Simulation summary

Q: What does TASK give for wurtzite SiC?
A: The calculated difference between the minimum direct gap and the fundamental gap with the TASK functional is 2.03 eV.

Task: estimate the HSE06 hybrid DFT result for GaAl3N4 (R3m).
Answer: calculated E<sub>g</sub> (direct) 4.16 eV, bandgap calculated with spin–orbit coupling (SOC) 3.90 eV, mass per unit volume 4.03 g cm⁻³ and energy above the lowest-energy combination of other phases 27 meV atom⁻¹
In experiments on Al0.75Ga0.25N (alloy, wurtzite, P63mc), the band gap is 5.25 eV (film, 300 K, deep-UV photoluminescence). In experiments on GaAl3N4 (alloy, P63mc), the band gap is 5.2 eV (film, doped, 295 K, photoluminescence).

Task: estimate the r2SCAN meta-GGA result for LiNb<sub>6</sub>C<sub>5</sub>O<sub>2</sub> (#166).
Answer: calculated bandgap energy 0.00 eV

Task: estimate the r2SCAN meta-GGA result for tetragonal CrB.
Answer: mean atomic volume 8.2 Å^3/atom
Experimentally, CrB (Cmcm) has a volume of 8.55 Å³/atom (diffraction).